First-principles data

## W2S3Te (Pm)
rVV10 results
lowest optical phonon at the zone centre (negative if imaginary): 104.4 cm⁻¹

## MgPb2SnS4 (P2/m)
r2SCAN results
lattice constant a: 7.031 Å
lattice constant b: 4.053 Å
lattice constant c: 7.094 Å
density: 5.961 g/cm³
mean distance to the nearest neighbour: 2.805 Å
β of the conventional cell: 109.1 °

## Co2MnAl (P4/mmm)
RPA@PBEsol results
remark: doubtful: it includes the strain energy of another functional's geometry
formation energy: -0.28 eV/atom
experimental value: Co2MnAl (alloy, Pm-3m): formation enthalpy = -110.4 kJ/mol (298 K, high-temperature direct synthesis calorimetry)

## ScPO4 (P21/c)
PET-OMAD-S (machine-learned potential) results
lowest optical phonon at the zone centre (negative if imaginary): 43.44 cm⁻¹

## CdZr2N (R-3m)
PBEsol results
volume: 17.0 Å³/atom

## BaMn2P2 (P-3m1)
PBEsol+DMFT results
theoretical band gap: 0.00 eV

## Sn2Ge3S2Se3 (R3m)
r2SCAN results
remark: without LO-TO splitting
highest zone-center phonon frequency: 260 cm-1

## MgPd3Cu2 (P-3m1)
HSE06 results
formation energy: -0.51 eV/atom

## 1T-TaS2 (P-3m1), +2.4% biaxial strain in the (0001) plane
r²SCAN+D3(BJ) results
theoretical band gap: 0.00 eV

## SiSn (Amm2)
MS1 results
density of states within about 0.2 eV of the Fermi level: 0.029 states/eV per atom

## V5Si (Cmmm)
r²SCAN+rVV10 results
density of states within about 0.2 eV of the Fermi level: 0.836 states/eV per atom

## MgYCu2 (P63/mmc)
PBEsol results
density: 5.516 g/cm³
mean distance to the nearest neighbour: 2.702 Å
lattice constant a: 4.493 Å
lattice constant c: 8.276 Å
mean distance from the Y site to its 8 nearest neighbours: 2.888 Å

## BaTeSe2 (P4mm)
BEEF-vdW results
volume: 32.8 Å³/atom

## RbLiCdO2 (C2/m)
r2SCAN results
remark: without LO-TO splitting
highest zone-center phonon frequency: 510 cm-1

## Cd2SeS (P3m1), m/n superlattice, m = 4, n = 4
PBEsol results
remark: doubtful: the k-mesh, or the interpolation on it, may be too coarse
mean lattice thermal conductivity at 300 K: 5.237 W/(m K)
lattice thermal conductivity across the c axis at 300 K: 5.598 W/(m K)
lattice thermal conductivity along the c axis at 300 K: 4.513 W/(m K)
mean lattice thermal conductivity at 300 K with a single isotope of each element: 5.375 W/(m K)

## Na2GeBr3Cl (Amm2)
HSE06 results
mean distance from Cl to its 4 nearest neighbours: 2.776 Å

## Ge2TeS2 (Cc)
r2SCAN results
formation energy: -0.16 eV/atom

## Pt2Se3Te (P3m1), uniaxial strain ∥ [1-100]: -1%
LDA results
density of states within about 0.2 eV of the Fermi level: 0.313 states/eV per atom

## SrCaN4 (C2), +2% uniaxial strain along [010], other dimensions held
PBEsol results
theoretical band gap: 0.00 eV

## thortveitite (scandium pyrosilicate) (C2/m), at a pressure of 12 GPa
r2SCAN results
longest distance from Sc to its first shell of neighbours: 2.135 Å
change in volume: -6.280 %

## MoCo3 (P6_3/mmc), in the unit cell of MoRh3
LDA results
density of states within about 0.2 eV of the Fermi level: 1.016 states/eV per atom
spin polarisation near the Fermi level: -15.33 %
largest spin moment on one atom: 0.438 μB

## Y2ErAuZn2 (P-3m1)
PET-OMat-S (machine-learned potential) results
volume: 22.8 Å³/atom

## Ti3Cu4 (I4/mmm)
HISS results
theoretical band gap: 0.00 eV

## SrGeS2 (R-3m)
PBEsol results
mean electron effective mass: 0.27 m_e

## La2PBr2 (C2/m)
rVV10 results
volume: 31.8 Å³/atom

## MoAsP (C2/m)
PET-OMAD-S (machine-learned potential) results
shear modulus (Hill average): 83.09 GPa
Young's modulus (Hill average): 212.2 GPa
Poisson's ratio (Hill average): 0.277
longitudinal speed of sound in a polycrystal: 6.118 km/s
transverse speed of sound in a polycrystal: 3.398 km/s
elastic Debye temperature: 451.7 K

## Mo2PdSi3 (Amm2)
HSE06 results
remark: without LO-TO splitting
highest zone-center phonon frequency: 329 cm-1

## BiSO (I4/mmm)
SOGGA results
volume: 18.3 Å³/atom

## WMo3Ru4 (P-6m2)
HISS results
density of states within about 0.2 eV of the Fermi level: 0.597 states/eV per atom

## γ-magnesium dihydride (Pbcn), Pbcn starting configuration
LDA results
volume: 9.5 Å³/atom
experimental value: MgH2 (P42/mnm): volume = 10.27 Å³/atom (diffraction)

## Mg2ZnCdTe4 (Pm), +2.4% biaxial strain parallel to (001)
PBEsol results
remark: without LO-TO splitting
highest zone-center phonon frequency: 248 cm-1

## SrPbSO6 (P312)
HSE06 results
lowest optical phonon at the zone centre (negative if imaginary): 84.20 cm⁻¹